DFT (PBEsol) predicts that Ta4Nb2C3N3 (P-62m) (SL with (m, n) = (1, 1)) has an atomic volume of 10.9 Å3/atom.

PET-OMat-S (machine-learned potential) gives Zr4CN3 (C2/m) an atomic volume of 12.4 Å3/atom.

DFT-LDA predicts that a 2D slab of nickel(II) bromide (double layer, interlayer rotation 180°, Br over a subsurface Br site) has a max. atomic spin moment m_s of 1.338 μB.

PBE+D3(BJ) gives a 2D slab of InGaSeTe (2L, θ = 180°, Te atop Se) (remark: doubtful) an ionization energy of 5.73 eV.

PET-MAD-S 1.6 (machine-learned potential) gives PbSnSeTe (P4/mmm) an atomic volume of 31.4 Å3/atom.

MACE-MPA-0+D3(BJ) (machine-learned potential) gives BaSrZrSnO6 (Pmmm) (1 + 1 superlattice) an atomic volume of 14.4 Å3/atom.

PBE+D3(BJ) gives a 2D slab of InGaTe2 (2L, θ = 180°, Te atop In) a unit-cell edge length a of 4.188 Å, a mean distance to the closest neighbouring atom of 2.697 Å, a distance between the outermost atomic planes of 13.94 Å and a spacing d between monolayer centers in the bilayer of 8.609 Å.

PBE+D3(BJ) predicts that InBNSb (R3m) has an electronic DOS in a window of about ±0.4 eV centered on the Fermi energy of 0.123 states/eV per atom.

MACE-MPA-0 (machine-learned potential) predicts that Ru2Ni2GeSi3 (Pm) has a K_0 of 161 GPa.

rev-vdW-DF2 gives SnGe3S2Se2 (Pm) an atomic volume of 23.2 Å3/atom.

DFT (PBE) predicts that K4Cl2IBr (P2/m) (SL with (m, n) = (1, 1)) has an enthalpy of formation of -1.85 eV per atom.

PBE+D3(BJ) predicts that a 2D slab of thallous oxide (double layer, interlayer rotation 180°, Tl over a subsurface Tl site) has a CBM depth below vacuum of 3.79 eV.

r2SCAN+D3(BJ) gives a 2D slab of gallium(II) sulfide (two monolayers stacked with a 180° twist, sulfur over hollow sites) an adhesion energy between the two layers of 0.257 J m-2.

r2SCAN+D3(BJ) predicts that Al2SbBi (P-4m2) (remark: doubtful: it includes the strain energy of another functional's geometry) has an enthalpy of formation of -0.10 eV per atom.

DFT (PBEsol) predicts that YAlN2 (P3m1) has an atomic volume of 14.1 Å3/atom.

MACE-MPA-0 (machine-learned potential) gives copper gallium oxide (P3m1) a Voigt–Reuss–Hill shear modulus of 15.88 GPa, a VRH Young's modulus of 41.98 GPa, a C11 of 100.8 GPa, a C12 of 55.99 GPa, a C13 of 15.14 GPa and a C33 of 39.22 GPa.

GFN1-xTB (tight binding) predicts that WMoSe2S2 (P-6m2) (SL with (m, n) = (4, 4)) has an atomic volume of 18.3 Å3/atom.

DFT (PBE) predicts that CdHgS2 (P3m1) (SL with (m, n) = (1, 1)) has an atomic volume of 26.5 Å3/atom.

r2SCAN meta-GGA predicts that MgCuSn (F-43m) has an electronic DOS in a window of about ±0.4 eV centered on the Fermi energy of 0.328 states/eV per atom.

HSE06 hybrid DFT gives a 2D slab of MoSeTe (2L, θ = 180°, Te atop Mo) a calculated lowest direct bandgap of 1.315 eV.

PET-OMat-S (machine-learned potential) predicts that MoNi3 (Pmmn) has an enthalpy of formation of -0.10 eV per atom.

r2SCAN meta-GGA predicts that SrBaHfZrO6 (P4/mmm) (SL with (m, n) = (2, 2)) has an enthalpy of formation of -3.68 eV per atom.

rSCAN predicts that L10 CoPt (P4/mmm) (1 + 1 superlattice) has an electronic DOS in a window of about ±0.4 eV centered on the Fermi energy of 0.884 states/eV per atom, a near-E_F spin polarization of -65.26 % and a max. atomic spin moment m_s of 2.166 μB. In experiments on CoPt (P4/mmm), the ordered moment is 1.7 μB (for Co, on a powder).

DFT (PBE) gives HZO (Pc) an enthalpy of formation of -3.46 eV per atom.